{"compound": "CuFeSb", "space_group": "No. 129", "method": "DFT (PBEsol)", "elastic constant C33 [GPa]": 207.3, "elastic constant C44 [GPa]": 48.54, "largest spin moment on one atom [μB]": 2.298, "Poisson's ratio (Hill average)": 0.311, "longitudinal speed of sound in a polycrystal [km/s]": 4.580, "transverse speed of sound in a polycrystal [km/s]": 2.397, "experiment": "ordered moment 1.5 μB (for Fe, neutron powder diffraction)"}
{"compound": "Ag₂Ni₅", "space_group": "No. 139", "method": "MACE-MPA-0 (machine-learned potential)", "lowest optical phonon at the zone centre (negative if imaginary) [cm⁻¹]": 67.55}
{"compound": "ZnRh₂NiC", "space_group": "No. 123", "method": "r2SCAN meta-GGA", "energy of formation [eV/atom]": -0.1}
{"compound": "BaScSiF", "space_group": "P4/nmm", "method": "BLYP", "remark": "doubtful", "hole mass (harmonic mean over directions) [m_e]": 1.049}
{"compound": "Ti₂WAl", "space_group": "No. 225", "method": "PET-OMAD-S (machine-learned potential)", "volume [Å³/atom]": 16}
{"compound": "Ga3AlPSb3", "space_group": "Cm", "system": "-1% biaxial strain in the (010) plane", "method": "r2SCAN+D4", "theoretical smallest direct gap [eV]": 0.459}
{"compound": "CuCl₃", "space_group": "No. 12", "system": "-2.4% uniaxial strain along [001]", "method": "HISS", "net moment [μB/atom]": 0.0}
{"compound": "ScRhPt₂", "space_group": "No. 123", "system": "-1% uniaxial strain along [100]", "method": "r2SCAN meta-GGA", "density of states within about 0.2 eV of the Fermi level [states/eV per atom]": 0.798, "mean Fermi velocity [10⁵ m/s]": 4.496, "energy relative to the unstrained cell [meV/atom]": 1.030, "uniaxial stress, positive in tension [GPa]": -2.094}
{"compound": "RbCdYBr3Cl3", "space_group": "P1", "method": "r2SCAN-L", "mean electron mass [m_e]": 0.70}
{"compound": "KAcSeTe", "space_group": "No. 160", "method": "HSE06 hybrid DFT", "theoretical smallest direct gap [eV]": 3.163}
{"compound": "Mg2ZnCdPt2O8", "space_group": "Imm2", "system": "+1% uniaxial strain along [010], other dimensions held", "method": "HSE06 hybrid DFT", "theoretical smallest direct gap [eV]": 2.704}
{"compound": "Ca₄ZnAg", "space_group": "No. 97", "method": "HSE06 hybrid DFT", "remark": "doubtful: the cell and its end members may not have kept one structure", "energy of mixing from Ca2Ag and Ca2Zn in the I4/mcm structure [meV/atom]": 3.154}
{"compound": "Na2In2S3Se", "space_group": "C2", "method": "PET-MAD-S 1.6 (machine-learned potential)", "lowest optical phonon at the zone centre (negative if imaginary) [cm⁻¹]": 68.41}
{"compound": "Pb₄SnSe₂Te₃", "space_group": "No. 160", "method": "r2SCAN meta-GGA", "lattice constant a [Å]": 4.497, "lattice constant c [Å]": 55.04, "density [g/cm³]": 7.692, "mean distance to the nearest neighbour [Å]": 3.150}
{"compound": "Ag₄Al₃", "space_group": "No. 71", "system": "+1% biaxial strain in the (001) plane", "method": "PET-MAD-S 1.6 (machine-learned potential)", "remark": "without LO-TO splitting", "top optical phonon [cm-1]": 271}
{"compound": "ZnHgSe₂", "space_group": "No. 8", "system": "+2% uniaxial strain along [001]", "method": "r2SCAN meta-GGA", "longest distance from Se to its first shell of neighbours [Å]": 2.681, "mean transverse strain [%]": -0.672}
{"compound": "Ag₄Cu₄Bi₃Sb", "space_group": "No. 215", "method": "PBEsol+D3(BJ)", "theoretical band gap [eV]": 0.0}
{"compound": "Fe₂In₃", "space_group": "No. 164", "method": "HSE06 hybrid DFT", "theoretical band gap [eV]": 0.0}
{"compound": "CuAl₂AsTe₂", "space_group": "No. 119", "method": "LDA+U", "hole mass (harmonic mean over directions) [m_e]": 0.242, "shear modulus (Hill average) [GPa]": 29.67, "Young's modulus (Hill average) [GPa]": 77.21, "elastic constant C11 [GPa]": 112.6, "elastic constant C12 [GPa]": 30.95}
{"compound": "TiTaMo₂", "space_group": "No. 216", "method": "EAM (force field)", "shear modulus (Hill average) [GPa]": 84.54, "Young's modulus (Hill average) [GPa]": 223.4, "elastic constant C11 [GPa]": 296.0, "elastic constant C12 [GPa]": 163.9, "elastic constant C44 [GPa]": 99.72, "Poisson's ratio (Hill average)": 0.321}
{"compound": "ZrRhAs", "space_group": "F-43m", "method": "r2SCAN meta-GGA", "energy of formation [eV/atom]": -1.2}
{"compound": "Li₂SiS₃", "space_group": "No. 36", "system": "at 2 GPa", "method": "DFT (PBEsol)", "remark": "without LO-TO splitting", "top optical phonon [cm-1]": 596}
{"compound": "CdHgZn2Se4", "space_group": "P-42m", "method": "PBEsol+D3(BJ)", "volume [Å³/atom]": 24}
{"compound": "Ti₂NbMoN₂", "space_group": "No. 44", "system": "on the lattice of Ti2VMoN2", "method": "HSE06 hybrid DFT", "theoretical band gap [eV]": 0.0}
{"compound": "PtTe", "space_group": "No. 160", "method": "optB88-vdW", "energy of formation [eV/atom]": -0.1}
{"compound": "W₂Ru₂CN", "space_group": "No. 6", "method": "vdW-DF-cx", "density of states within about 0.2 eV of the Fermi level [states/eV per atom]": 0.507}
{"compound": "beryllium telluride (BeTe)", "space_group": "No. 136", "system": "-2% uniaxial strain along [110]", "method": "r2SCAN meta-GGA", "lattice constant a [Å]": 6.845, "lattice constant c [Å]": 4.025, "density [g/cm³]": 4.813, "mean distance to the nearest neighbour [Å]": 2.425, "shortest distance from Be to its first shell of neighbours [Å]": 2.421, "longest distance from Be to its first shell of neighbours [Å]": 2.471, "experiment": "unstrained BeTe (zincblende, F-43m): density 5.09 g/cm³ (calculated density)"}
{"compound": "CaMgAu₂Al", "space_group": "No. 119", "method": "BEEF-vdW", "theoretical band gap [eV]": 0.0}
{"compound": "YZnSn₂", "space_group": "No. 129", "system": "-0.5% biaxial strain in the (001) plane", "method": "r2SCAN meta-GGA", "density of states within about 0.2 eV of the Fermi level [states/eV per atom]": 0.377, "energy relative to the unstrained cell [meV/atom]": 0.396, "mean in-plane stress, positive in tension [GPa]": -0.589}
{"compound": "SrHfN₂", "space_group": "No. 166", "system": "on the lattice of CaHfN2", "method": "r2SCAN meta-GGA", "remark": "without LO-TO splitting", "top optical phonon [cm-1]": 683}
{"compound": "Zr3MoSi2", "space_group": "Cmmm", "method": "DFT (PBEsol)", "energy of formation [eV/atom]": -0.6}
{"compound": "Pb₃MgS₂Se₂", "space_group": "No. 160", "method": "DFT-LDA", "remark": "doubtful: the gap is so narrow that the bands may be inverted", "mean electron mass [m_e]": 0.24}